{"compound": "BiSe₃Te", "space_group": "P2₁/m, #11", "system": "pressure: 1 GPa", "method": "r²SCAN", "mean atomic volume [A^3/atom]": 31.0}
{"compound": "Ni₂O₄Si spinel", "system": "ε_biax = +2% in the (001) plane", "measured": "unstrained Ni2O4Si (Fd-3m): volume = 9.30 Å³/atom (293 K, diffraction)", "method": "GGA-PBEsol", "mean atomic volume [A^3/atom]": 9.4}
{"compound": "CSe₂", "space_group": "R3̄c, #167", "system": "pressure: 1 GPa", "method": "DFT-LDA", "mean atomic volume [A^3/atom]": 23.6}
{"compound": "lanthanum copper zinc germanide LaCuZnGe₂", "space_group": "I4̄m2, #119", "method": "r²SCAN", "mean atomic volume [A^3/atom]": 18.8}
{"compound": "W2PtAl3", "space_group": "R-3m", "method": "GGA-PBEsol", "mean atomic volume [A^3/atom]": 14.5}
{"compound": "calcium lead hafnium oxide CaPb₂Hf₃O₉", "space_group": "Cmmm, #65", "method": "PET-OMat-S (machine-learned potential)", "mean atomic volume [A^3/atom]": 14.1}
{"compound": "Y-Ni-Cu-Zn compound YNiCuZn", "space_group": "R3m, #160", "system": "under uniaxial strain of +2% in the [112̄0] direction", "method": "r²SCAN", "mean atomic volume [A^3/atom]": 17.0}
{"compound": "Cr-Al compound Cr₄Al₁₁", "space_group": "P1̄, #2", "system": "pressure: 4 GPa", "method": "SOGGA", "remark": "doubtful: the cells may differ in a second way, such as a distortion that only some of them made, so their differences needn't come from the stated change", "mean atomic volume [A^3/atom]": 13.8}
{"compound": "vanadium manganese silicide V₃Mn₄Si", "space_group": "Pmmm, #47", "method": "GGA-PBEsol", "mean atomic volume [A^3/atom]": 11.2}
{"compound": "cadmium copper titanium selenide CdCuTiSe₄", "space_group": "I4̄, #82", "method": "r²SCAN", "mean atomic volume [A^3/atom]": 26.1}
{"compound": "silver strontium tin selenide Ag₂SrSnSe₄", "space_group": "I4̄2m, #121", "method": "PET-MAD-S 1.6 (machine-learned potential)", "mean atomic volume [A^3/atom]": 27.0}
{"compound": "Co-Pd-Ni compound CoPdNi₃", "space_group": "Imm2, #44", "system": "under uniaxial strain of -1.2% in the [001] direction", "method": "MACE-MPA-0 (machine-learned potential)", "mean atomic volume [A^3/atom]": 11.9}